Computed values

formula, space group, system, theory, remark, result, measured
Sr2TaNO3, Immm, at a pressure of 8 GPa, GLLB-SC, doubtful, harmonic mean of the directional hole effective masses 0.416 m_e, -
Na2AlGaSSe3, P1, -, r2SCAN, -, harmonic mean of the directional hole effective masses 0.644 m_e, -
U2Hf, P6/mmm, -, PBEsol, -, cell volume per atom 20 A^3/atom, -
ZrNI, -, sheet, PBEsol, -, calculated smallest direct gap 1.774 eV, -
Mn2CoMg, F-43m, -, PBEsol, not the ground state, magnetic moment 1.8 μB per atom, -
RbCrVCl6, P-31m, -, r2SCAN, -, largest on-site spin moment 3.342 μ_B; ΔE vs. P312 order 33.59 meV atom⁻¹, -
Cd2HgTe3, P3m1, -, PBEsol, -, G_VRH 13.58 GPa; polycrystalline Young's modulus (Hill) 36.74 GPa; C11 63.59 GPa; C12 32.77 GPa; C13 28.46 GPa; C33 67.05 GPa, -
hexagonal CdTe, -, -, LDA, -, cell volume per atom 33 A^3/atom, CdTe (F-43m): volume 34.01 Å³/atom (diffraction)
ZrPtAl, P-62m, -1% uniaxial strain along [1-100], rev-vdW-DF2, "doubtful: the average over energy may be far from the value at the Fermi level itself, and can even change the other way", mean density of states in a window of roughly ±0.2 eV centred on E_F 0.680 states/eV per atom, -
La2LuSn2, Immm, -, PBEsol, -, cell volume per atom 30 A^3/atom, -
ordered Sn0.5Ge0.5Se, Pm, uniaxial strain ε = +0.75% along [010], rev-vdW-DF2, -, harmonic mean of the directional hole effective masses 0.364 m_e; ΔE vs. the undeformed cell 0.207 meV atom⁻¹; uniaxial stress σ (positive in tension) 0.349 GPa, -
Cs2MnF6, P-3m1, -, HSE06, -, largest on-site spin moment 2.896 μ_B; median energy of optical transitions 14.99 eV, -
CaLaN, P4/nmm, -, optB88-vdW, -, cell volume per atom 26 A^3/atom, -
Sc2GaAlN4, I-4, "ε = +3% along [110], all other strain components zero", PBEsol, -, static ε_r 12, -
LuIrSi3, I4mm, -, PET-OMat-S (machine-learned potential), -, G_VRH 44.78 GPa; polycrystalline Young's modulus (Hill) 120.7 GPa; C11 163.5 GPa; C12 112.3 GPa; C13 102.6 GPa; C33 236.7 GPa, -
Sc2InS, R-3m, -, LDA, -, C13 68.84 GPa; C33 149.9 GPa; C44 63.11 GPa; polycrystalline Poisson's ratio ν (Hill average) 0.270; longitudinal acoustic velocity (polycrystalline average) 5.573 km/s; polycrystalline shear wave velocity 3.129 km/s, -